1. La3Lu5O12 [Pm]: r2SCAN D_calc 8.64 g/cm^3, energy above the lowest-energy combination of other phases 38 meV atom⁻¹, cohesive energy (E_coh) 7.14 eV atom⁻¹
2. intermetallic LuPt [Pm-3m]: r2SCAN V/N 19.7 Å^3/atom
3. BiI3 (bismuth iodide) [P42212]: PBE heat of formation -0.29 eV atom⁻¹; vs experimental value: BiI3 (R-3): formation enthalpy = -150 kJ/mol (298 K)
4. O1-CoO2, NM calculation: r2SCAN V/N 9.4 Å^3/atom; vs experimental value: CoO2 (Cm): volume = 10.12 Å³/atom (diffraction)
5. ordered ZrMnIn0.5Al0.5 [Cmcm]: r2SCAN highest magnetic moment on any atom 3.55 Bohr magnetons, μ_0M_s 0.00 T, absolute spin polarisation at the Fermi level 0.0 %, energy gain of the FM state over the most stable alternative spin configuration -33 meV per magnetic atom
6. Li5BO4 [I41md]: r2SCAN+rVV10 heat of formation -2.19 eV atom⁻¹
7. ZrTi2Sn [P42/mmc]: r2SCAN V/N 19.7 Å^3/atom
8. BaMgSi [P21/m]: HSE06 computed E_g 0.26 eV
9. triple perovskite Ba3NiNb2O9: r2SCAN+U V/N 13.6 Å^3/atom
10. Li2MnSnSe4 (lithium manganese tin selenide) [Pmn21]: r2SCAN heat of formation -0.97 eV atom⁻¹
11. intermetallic Gd3Mg5Ag [P-62m]: PBE magnetic moment 2.59 μB/atom
12. SrCu4P2 (strontium copper phosphide) [P42/mnm]: r2SCAN+rVV10 D_calc 6.46 g/cm^3, cohesive energy (E_coh) 4.10 eV atom⁻¹, total density of states (TDOS) at E_F 0.189 per eV per atom